LuO8ScTa2 [P2, No. 3], ε = +3% along [001], all other strain components zero by PBE (remark: doubtful) → mean electron mass 2.75 m_e
hexagonal GeSb4Te7, (0001) plane strained biaxially by -1.2% by rVV10 → lowest optical phonon at the zone centre (negative if imaginary) 14.63 cm⁻¹
Cl6InLiRb2 [P4/mmm, No. 123] by PET-OMat-S (machine-learned potential) → energy of formation -1.73 eV/atom
AlH3 [R-3c, No. 167] by HSE06@PBE → calculated band gap 3.25 eV; vs experiment: optical gap 3.72 eV (powder, UV-vis diffuse reflectance absorption edge)
ZrNb5N6 [Cmmm], at 6 GPa by r2SCAN → longest distance from N to its first shell of neighbours 2.314 Å, change in volume -1.917 %
BaIP [Cc, No. 9], (010) plane strained biaxially by +0.8% by PW91 → volume 37.2 Å³/atom
O5RuW [P4/nmm, No. 129] by MACE-MPA-0 (machine-learned potential) (remark: doubtful: it relaxed to a cell whose proportions differ from the given one's by over 8%) → shear modulus (Hill average) 39.10 GPa, Young's modulus (Hill average) 102.2 GPa, highest zone-centre vibration of the computed cell 1013 cm⁻¹, energy relative to the I4mm order -70.25 meV/atom, Poisson's ratio (Hill average) 0.307
MnFeNi2 [P4/mmm], -1% biaxial strain in the (001) plane by RPBE → volume 11.7 Å³/atom
rutile O2Sn by PW91 → volume 12.6 Å³/atom; vs experiment: volume 11.92 Å³/atom (diffraction)
β-N4Si3, [11-20]–[1-100] shear strain: +3% by GLLB-SC → hole mass (harmonic mean over directions) 1.171 m_e
ordered Ta0.25Nb0.75Co2 [R3m, No. 160] by PBEsol → net moment 0.14 μB/atom
MoNaO2 [R-3m, No. 166], (11-20) plane strained biaxially by +1.5% by PBEsol → volume 10.4 Å³/atom
AuBiCs2I6 [P4/mmm, No. 123] by LDA → calculated band gap 0.00 eV
T2-Al2C2Mg, (0001) plane strained biaxially by -1.2% by PBEsol → mean electron mass 0.35 m_e
natroxalate (CNaO2), +1% strain applied along the [010] axis by PET-OMAD-S (machine-learned potential) → volume 11.9 Å³/atom; vs experiment: unstrained CNaO2 (P21/c): volume 11.92 Å³/atom (295 K, diffraction)
C5GeSi6 [P31m, No. 157], ε = +3% along [11-20], all other strain components zero by LAK → mean electron mass 0.33 m_e
GeTi2C2Sn [P3m1] by PET-MAD-S 1.6 (machine-learned potential) → shear modulus (Hill average) 39.46 GPa, Young's modulus (Hill average) 106.5 GPa, elastic constant C11 163.3 GPa, elastic constant C12 88.67 GPa, elastic constant C13 88.77 GPa, elastic constant C33 212.0 GPa
CuO3Sr2 [Immm, No. 71], -1.5% strain applied along the [010] axis by r2SCAN → longest distance from Cu to its first shell of neighbours 1.963 Å, mean transverse strain 0.411 %
zinc-blende ZnS [F-43m], -1% uniaxial strain along [110] by PBE → lowest optical phonon at the zone centre (negative if imaginary) 261.5 cm⁻¹, mean electronic relative permittivity 5.921, long-wavelength refractive index (mean over directions) 2.433; vs experiment: unstrained ZnS (zincblende, F-43m): electronic permittivity 5; unstrained ZnS (β, F-43m): refractive index 2.3 (300 K)
C2SiTa [P3m1, No. 156] by SevenNet-l3i5 (machine-learned potential) → volume 12.3 Å³/atom
AgNZn [P63/mmc, No. 194] by PBE → volume 14.0 Å³/atom
akimotoite (MgO3Si) by rigid-ion Morse (force field) → energy relative to the Imm2 structure -107.3 meV/atom
Fe2PdRu [P4/mmm, No. 123] by PBE (remark: not the ground state) → energy of formation 0.14 eV/atom
ordered Sn0.2Si0.3Ge0.5 [Imm2, No. 44] by PBEsol → energy of formation 0.05 eV/atom
HfZrSe4, sheet, +2% biaxial strain in its plane by PBEsol → hole mass (harmonic mean over directions) 0.173 m_e, energy relative to the unstrained cell 7.933 meV/atom, mean in-plane stress, positive in tension 1.550 N/m
FePd3 [I4/mmm, No. 139] by PBE → net moment 1.01 μB/atom; vs experiment: FePd3 (Cu3Au type, Pm-3m): saturation moment per atom 1.1 μB (atomically ordered, low temperature)
ordered GaTe0.5S0.5 [Ima2, No. 46], +1.5% biaxial (001) strain at constant perpendicular cell length by PBE → mean distance to the nearest neighbour 2.632 Å, shortest distance from S to its first shell of neighbours 2.341 Å, longest distance from S to its first shell of neighbours 2.341 Å
cubic perovskite CaMoO3, P = 6 GPa by PBE (remark: without LO-TO splitting) → top optical phonon 700 cm-1
VMoSe3Te [P3m1] by rev-vdW-DF2 → energy of formation -0.58 eV/atom
KCrS2 [R-3m], spins alternating (0001) planes by r2SCAN → lattice constant a 3.648 Å, lattice constant c 21.25 Å, density 3.157 g/cm³, mean distance to the nearest neighbour 2.617 Å; vs experiment: KCrS2 (NaHF2 type, R-3m): a = 3.62, c = 21.16 Å (hexagonal axes)
I2InP2V [P-6m2, No. 187] by SCAN → calculated band gap 0.00 eV
CoNi2PtSi8 [Cm, No. 8] by r2SCAN → density of states within about 0.4 eV of the Fermi level 0.165 states/eV per atom